## hieratite (potassium hexafluorosilicate), ε_[111] = +3%, uniaxial
HSEsol results
calculated band gap: 9.7 eV
measured: unstrained K2SiF6 (Fm-3m): optical gap = 9.6 eV (powder, 7.3 K, exciton peak in synchrotron VUV luminescence excitation spectrum)

## tetragonal SnPbSi2Ge4 in No. 82, (001)-plane biaxial strain: +2%, cell clamped out of plane
LDA results
calculated band gap: 0.0 eV

## α-Si3N4 in P31c
HSE06@PBE results
calculated band gap: 6.1 eV
measured: optical gap = 5.6 eV (powder, diffuse reflectance edge)

## orthorhombic AgCuAu2Sn2 in No. 71
PBE results
calculated band gap: 0.0 eV

## trigonal ordered AlTe0.5Se0.375S0.125 in No. 156, -3.6% isotropic strain within the (0001) plane
HSE06@PBE results
calculated band gap: 1.2 eV

## cubic tin disulfide in No. 227, uniaxial strain ∥ [110]: +2%, transverse dimensions constant
revTPSS results
calculated band gap: 1.2 eV
measured: unstrained SnS2 (CdI2 type, P-3m1): band gap = 2.22 eV (single crystal, 300 K, indirect, allowed transitions, optical absorption)

## BaFe2PbO6 in P4/mmm, -1.6% biaxial strain in the (001) plane
PBEsol results
calculated band gap: 0.0 eV

## ScPb2TaO6 in Amm2
PBEsol results
calculated band gap: 2.7 eV